Compound & Space group & Case & Method & Remark & Result & experimental value \\
\hline
tetragonal Ba₅Si₃ (barium silicide) & I4/mcm & (001) facet & DFT (PBE) & - & E_vac − EF 2.94 eV & - \\
trigonal CuScSe₂ (copper scandium selenide) & P3m1 & hydrogen interstitial defect (Hᵢ) & the study of a defect in HSE06 (on r2SCAN's structures) & - & donor ionisation energy EC − ED calculated with HSE06 0.86 eV; defect acceptor ionization energy EA − EV calculated with HSE06 0.71 eV; HSE06 ionization energy of the deepest defect level, measured from the nearer band edge 0.71 eV & - \\
H₃CO-Si-Si(O)(O)-OCH₃ dimer configuration at ε = −1% & - & - & DFT (PBE) & - & sum of the strain and steric energies 0.90 eV per dimer; ionisation energy I 3.65 eV & - \\
cation-first AlIn₃PAs₃/AlGaAsSb interface with AlGaAsSb under +1.2% strain & - & - & DFT (PBEsol) & - & magnitude of the barrier strain 0.675 % & - \\
Tl2ZnSe4 & P1 & (110) surface & HSE06, with the vacuum from r2SCAN+rVV10 & - & IP (HSE06) 5.13 eV; HSE06 electron affinity of the most stable surface 3.90 eV & - \\
hexagonal ErPtIn intermetallic & P6̄2m & - & r2SCAN meta-GGA & - & volume per atom 21.2 Å³ per atom & volume = 20.89 Å³/atom (diffraction) \\
monoclinic H₂O₂Pb & P2₁/m & - & r2SCAN+rVV10 & - & density 6.87 g/cm^3; cohesive energy per atom 3.80 eV per atom & H2O2Pb (phase not stated): density = 5.69 g/cm³ \\
HF with trifluoroacetic acid, 120 °C, 1000 Pa & - & - & B3LYP-D3(BJ) saddle energies with OrbMol vibrations in Eyring rates & the pressure is the additive's, beside 1,000 Pa of HF & additive-assisted fraction of nitride ER 0.99; base-10 logarithm of the selectivity for nitride 8.31 & - \\